First-principles data

crystal & symmetry & case & measured & functional & remark & theoretical energy band gap [eV] \\
\hline
monoclinic PbFe$_{2}$I$_{6}$ & No. 12 & - & - & r2SCAN+rVV10 & doubtful: two programs disagree under rVV10 & 1.0 \\
D022 TaPd$_{3}$ & No. 139 & uniaxial strain ε = +1.2% along [100] & - & r2SCAN+SOC & - & 0.0 \\
hexagonal Zr$_{2}$S & No. 194 & uniaxial strain ε = +1.5% along [0001] & - & HSEsol & - & 0.0 \\
orthorhombic Zn$_{3}$TaVO$_{8}$ & No. 36 & - & - & HSE06 hybrid DFT & - & 4.8 \\
cubic Y$_{2}$Sc$_{6}$C & No. 225 & keeping the Y$_{2}$Sc$_{6}$O lattice & - & DFT (PBEsol) & - & 0.0 \\
triclinic SICl & No. 1 & keeping the SeICl lattice & - & DD-RSH-CAM & - & 3.2 \\
alpha-Ti & No. 194 & (10-10) plane strained biaxially by -2.4% & unstrained Ti (P63/mmc): band gap 0 eV (a metal, no gap) & HSE06 hybrid DFT & - & 0.0 \\
tetragonal MgNbGa$_{2}$ & No. 123 & keeping the MgZrGa$_{2}$ lattice & - & SOGGA & - & 0.0 \\
GaAl6BN8 & P-4m2 & +2% biaxial strain in the (001) plane & - & HSE06 hybrid DFT & - & 4.2 \\
monoclinic VTaO$_{5}$ & No. 15 & - & - & r2SCAN meta-GGA & - & 2.7 \\
tetragonal BeOsSn & No. 107 & - & - & HSE06 hybrid DFT & - & 0.5 \\
orthorhombic HfZrPt$_{2}$Ga$_{4}$ & No. 38 & - & - & HSE06 hybrid DFT & - & 0.0 \\
tetragonal Al$_{2}$AsSb & No. 115 & uniaxial strain ε = -1% along [110] & - & r2SCAN meta-GGA & - & 1.0 \\
tetragonal FrCs$_{4}$HBr$_{4}$ & No. 87 & uniaxial [100] strain of +3%, laterally clamped & - & DD-r2SCANH+SOC & - & 5.5 \\
HgSc2Se4 & P-42m & using the HgGa2Se4 cell parameters & - & HSE06 hybrid DFT & - & 1.5 \\
tetragonal Ba$_{2}$Ca$_{2}$Sb$_{2}$O & No. 139 & - & - & r2SCAN-L & - & 0.7 \\
orthorhombic TaPt$_{5}$ & No. 65 & - & - & HSE06 hybrid DFT & - & 0.0 \\
orthorhombic NiSi$_{2}$ & No. 64 & - & - & DFT (PBEsol) & - & 0.0 \\
AlGaSb2 & P-4m2 & - & - & DD-RSH-CAM & - & 1.1 \\
monoclinic PbTi$_{4}$O$_{9}$ & No. 5 & - & - & vdW-DF3-opt2 & - & 3.0 \\
Pb3HfTi2O9 & P4mm & - & - & HSE06 hybrid DFT & - & 3.0 \\
chalcopyrite ZnSiAs$_{2}$ & - & P = 2 GPa & ZnSiAs2 (chalcopyrite, I-42d) at ambient pressure: band gap 1.7 eV (300 K, direct) & DFT (PBEsol) & - & 1.0 \\
tetragonal Sc$_{4}$RhPd$_{3}$ & No. 123 & - & - & HSE06 hybrid DFT & - & 0.0 \\
pyrite PdSe$_{2}$ & - & P = 8 GPa & PdSe2 (Pbca) at ambient pressure: band gap 0.4 eV (thermal gap) & vdW-DF & - & 0.0 \\